Computed values

DFT-r2SCAN run on Al4CN2O [I-42m] finished: a-axis length = 4.387 angstrom, lattice parameter c = 8.954 angstrom, crystallographic density Dx = 3.159 g/cm³, nearest-neighbor distance averaged over all atoms = 1.906 angstrom, distance from oxygen to the closest atom in its first coordination shell = 1.956 angstrom, maximum distance from O to its first-shell neighbors = 1.956 angstrom
DFT-HSE06 run on B2S6SnTi [R-3] finished: a-axis length = 5.980 angstrom, lattice parameter c = 19.62 angstrom, crystallographic density Dx = 3.121 g/cm³, nearest-neighbor distance averaged over all atoms = 1.982 angstrom, distance from sulfur to the closest atom in its first coordination shell = 1.812 angstrom, maximum distance from S to its first-shell neighbors = 1.812 angstrom
DFT-r2SCAN run on AgPd3 [C2/m] finished: a-axis length = 4.814 angstrom, cell parameter along the b axis = 2.787 angstrom, lattice parameter c = 9.347 angstrom, crystallographic density Dx = 11.49 g/cm³, nearest-neighbor distance averaged over all atoms = 2.780 angstrom, avg. distance from Pd to its 12 NNs = 2.790 angstrom
DFT-r2SCAN run on HfInSc2 [P4/mmm] finished: a-axis length = 3.299 angstrom, lattice parameter c = 8.376 angstrom, crystallographic density Dx = 6.982 g/cm³, nearest-neighbor distance averaged over all atoms = 3.122 angstrom, avg. distance from Hf to its 12 NNs = 3.206 angstrom
DFT-r2SCAN run on Cs2I2KNaO [Immm], (001) biaxial strain, ε = +2.4% finished: a-axis length = 4.960 angstrom, cell parameter along the b axis = 5.934 angstrom, lattice parameter c = 18.83 angstrom, crystallographic density Dx = 3.582 g/cm³, nearest-neighbor distance averaged over all atoms = 2.937 angstrom, distance from oxygen to the closest atom in its first coordination shell = 2.480 angstrom
DFT-r2SCAN run on ordered PbS0.5Se0.5 [C2/m], (001) biaxial strain, ε = -2% finished: a-axis length = 13.97 angstrom, cell parameter along the b axis = 4.210 angstrom, lattice parameter c = 7.572 angstrom, crystallographic density Dx = 7.980 g/cm³, nearest-neighbor distance averaged over all atoms = 2.986 angstrom, distance from sulfur to the closest atom in its first coordination shell = 2.960 angstrom
DFT-r2SCAN run on MgS3Zn2 [P3m1], under 2 GPa finished: a-axis length = 3.834 angstrom, lattice parameter c = 9.423 angstrom, crystallographic density Dx = 3.478 g/cm³, nearest-neighbor distance averaged over all atoms = 2.329 angstrom, distance from magnesium to the closest atom in its first coordination shell = 2.379 angstrom, maximum distance from Mg to its first-shell neighbors = 2.424 angstrom
DFT-HSE06 run on CsKNa2S2 [P4mm] finished: a-axis length = 4.708 angstrom, lattice parameter c = 7.713 angstrom, crystallographic density Dx = 2.741 g/cm³, nearest-neighbor distance averaged over all atoms = 3.030 angstrom
DFT-HSE06 run on lutetium dititanate [C2/m], -1.5% uniaxial deformation along [001] finished: a-axis length = 6.632 angstrom, cell parameter along the b axis = 9.312 angstrom, lattice parameter c = 5.138 angstrom, crystallographic density Dx = 5.948 g/cm³, nearest-neighbor distance averaged over all atoms = 1.886 angstrom, distance from lutetium to the closest atom in its first coordination shell = 2.174 angstrom; vs measured: unstrained Lu2Ti2O7 (Fd-3m): density 7290 kg/m³, or 7.29 g/cm³
DFT-r2SCAN run on Al2CuGaIr2Ti3 [Amm2] finished: a-axis length = 2.987 angstrom, cell parameter along the b axis = 12.41 angstrom, lattice parameter c = 7.186 angstrom, crystallographic density Dx = 8.920 g/cm³, nearest-neighbor distance averaged over all atoms = 2.572 angstrom
DFT-HSE06 run on Ba2HfS2Se2 [I4/mmm], (001) biaxial strain, ε = +1.2% finished: a-axis length = 5.019 angstrom, lattice parameter c = 16.30 angstrom, crystallographic density Dx = 5.460 g/cm³, nearest-neighbor distance averaged over all atoms = 2.761 angstrom, distance from sulfur to the closest atom in its first coordination shell = 2.510 angstrom, maximum distance from S to its first-shell neighbors = 2.510 angstrom
r2SCAN+rVV10 run on germanium monoselenide [I4/mmm], under 2 GPa finished: a-axis length = 3.929 angstrom, lattice parameter c = 11.47 angstrom, crystallographic density Dx = 5.688 g/cm³, nearest-neighbor distance averaged over all atoms = 2.520 angstrom, mean Ge-site bond distance (CN = 6) = 2.793 angstrom; vs measured: GeSe (orthorhombic, Pnma) at ambient pressure: density 5.52 g/cm³
DFT-PBEsol run on Mg2Y [Fd-3m] finished: a-axis length = 8.471 angstrom, crystallographic density Dx = 3.005 g/cm³, nearest-neighbor distance averaged over all atoms = 3.167 angstrom
DFT-HSE06 run on Cu2SiSe3 [Cc] finished: a-axis length = 6.710 angstrom, cell parameter along the b axis = 11.84 angstrom, lattice parameter c = 6.680 angstrom, crystallographic density Dx = 5.156 g/cm³, nearest-neighbor distance averaged over all atoms = 2.320 angstrom, lattice angle β of the conventional cell = 107.9 °; vs measured: a = 6.669, b = 11.797, c = 6.633 Å (single crystal, single-crystal X-ray diffraction, on the paper's own axes), density 5.237 g/cm³ (β, monoclinic, X-ray density)
DFT-HSE06 run on La3LuO6 [P3m1], under 5 GPa finished: a-axis length = 3.816 angstrom, lattice parameter c = 11.80 angstrom, crystallographic density Dx = 7.670 g/cm³, nearest-neighbor distance averaged over all atoms = 2.331 angstrom, distance from lutetium to the closest atom in its first coordination shell = 2.146 angstrom, maximum distance from Lu to its first-shell neighbors = 2.244 angstrom
DFT-r2SCAN run on ZrAgZn2 [Fm-3m] finished: a-axis length = 6.426 angstrom, crystallographic density Dx = 8.255 g/cm³, nearest-neighbor distance averaged over all atoms = 2.783 angstrom